Mg3LaN3 (Pnma, No. 62), spin-paired calculation by r2SCAN → calculated smallest direct band-gap energy E_g,dir 2.43 eV
BiPO4 (bismuth phosphate) (Cmcm, No. 63) by HSE06 → calculated smallest direct band-gap energy E_g,dir 3.64 eV, calculated E_gap with SO coupling 2.88 eV; vs experiment: BiPO4 (P21/c): band gap 4.49 eV (powder, diffuse reflectance)
ZnGa2TiO6 (Cm) by r2SCAN → calculated smallest direct band-gap energy E_g,dir 2.76 eV
VAgCs2Se4 (Fddd, No. 70) by HSE06 → calculated smallest direct band-gap energy E_g,dir 2.22 eV, mass per unit volume 3.09 g/cm3, decomposition energy ΔE_d (compound minus competing phases) 101 meV/atom
Zn2CdTeSe2 (Cc, No. 9) by HSE06 → calculated smallest direct band-gap energy E_g,dir 1.94 eV
CrScS3 (P6322, No. 182) by HSE06 → calculated smallest direct band-gap energy E_g,dir 1.98 eV
ZrScSrN3 (I4mm, No. 107) by r2SCAN → calculated smallest direct band-gap energy E_g,dir 2.14 eV
Mo2SnO6 (P21/c, No. 14) by r²SCAN+U+rVV10 → calculated smallest direct band-gap energy E_g,dir 0.35 eV
VBeCsS3 (C2221, No. 20) by r2SCAN → calculated smallest direct band-gap energy E_g,dir 0.25 eV
Nd2Tb4O10 (P21/c, No. 14) by r²SCAN+rVV10 (remark: 4f levels left out) → calculated smallest direct band-gap energy E_g,dir 4.20 eV
Zn2AlO6As (Pbcm, No. 57) by r²SCAN+rVV10 → calculated smallest direct band-gap energy E_g,dir 2.39 eV
Ru3Ca4SbO14 (R-3m, No. 166) by HSE06 → calculated smallest direct band-gap energy E_g,dir 0.88 eV
Si3PCl (C2/m) by HSE06 → calculated smallest direct band-gap energy E_g,dir 1.52 eV
α-lithium aluminum hydride (P21/c, No. 14) by HSE06 → calculated smallest direct band-gap energy E_g,dir 6.05 eV
ScAs3S6 (P-1) by r²SCAN+rVV10 → calculated smallest direct band-gap energy E_g,dir 1.48 eV
MoSi2O7 (C2) by HSE06 → calculated smallest direct band-gap energy E_g,dir 5.44 eV
VTaLaBaO6 (P1, No. 1) by HSE06 → calculated smallest direct band-gap energy E_g,dir 2.27 eV
CaBiO(PO4) (P21/c) by HSE06 → calculated smallest direct band-gap energy E_g,dir 5.39 eV
Ag4PtSe3 (P21/c) by r²SCAN+rVV10 → calculated smallest direct band-gap energy E_g,dir 0.79 eV
AlPSe4 (I-4, No. 82) by HSE06 → calculated smallest direct band-gap energy E_g,dir 2.63 eV
NbZnF6 (P-1, No. 2) by r²SCAN+rVV10 → calculated smallest direct band-gap energy E_g,dir 0.77 eV
BeGe2P2 (P-4m2, No. 115) by r²SCAN+rVV10 → calculated smallest direct band-gap energy E_g,dir 0.61 eV
CuSiO3 (copper metasilicate) (Pnma, No. 62) by HSE06 → calculated smallest direct band-gap energy E_g,dir 4.14 eV; vs experiment: CuSiO3 (dehydrated dioptase, R-3): band gap 3.52 eV (powder, 300 K, UV-VIS reflectance)
LaLi6As3 (R3m, No. 160) by r²SCANh → calculated smallest direct band-gap energy E_g,dir 2.54 eV, calculated E_gap with SO coupling 1.73 eV, mass per unit volume 3.59 g/cm3, decomposition energy ΔE_d (compound minus competing phases) 27 meV/atom